We ran PBE+D4+U on CuTlO2 in P4/mmm (at 12 GPa, started as P4/mmm) and found that its calculated band gap is 0.00 eV.
When wurtzite BP in P63mc is calculated with LDA, the calculated band gap is 0.84 eV. When BP (F-43m) is measured, the band gap is 2.1 eV.
We ran PBE on K4ZnAsP in R3m (+1.5% uniaxial strain along [11-20]) and found that its calculated band gap is 0.90 eV.
We ran PBE on FeB-type TiSi in Pnma (+3.6% shear strain between [100] and [010]) and found that its calculated band gap is 0.00 eV. In experiments on unstrained TiSi (Pnma), the band gap is 0 eV (metallic, no gap).
When SnHfO4 in Cmmm is calculated with PBE, the calculated band gap is 2.42 eV.
We ran PBEsol on Co6HfZr2Si6 in C2/m (+0.8% biaxial strain in the (001) plane) and found that its calculated band gap is 0.00 eV.
We ran r2SCANh on ordered Sc0.75Al0.25N in C2/m (+6.75% shear strain between [100] and [010]) and found that its calculated band gap is 1.31 eV.
We ran HSEsol on K4CrPtF12 in R-3m and found that its calculated band gap is 0.00 eV.
We ran PBEsol+D3 on ordered Cu3Al0.5Ga0.5 in Pmm2 (on the lattice of Cu6AlSn) and found that its calculated band gap is 0.00 eV.
When ordered Si0.5Ge0.5 in Imm2 is calculated with HSE06, the calculated band gap is 1.01 eV. In experiments on Si0.5Ge0.5 (alloy, amorphous), the optical gap is 1.45 eV (film, hydrogenated a-Si,Ge:H, about 50 at.% Ge, glow discharge, Tauc plot).
We ran PBE on a two-dimensional structure of GeSb2Te4 (+3% biaxial strain in its plane) (remark: doubtful: the gap is so narrow that the bands may be crossed or inverted) and found that its calculated band gap is 0.05 eV.
When a sheet of CdMg3O4 is calculated with WC, the calculated band gap is 1.87 eV.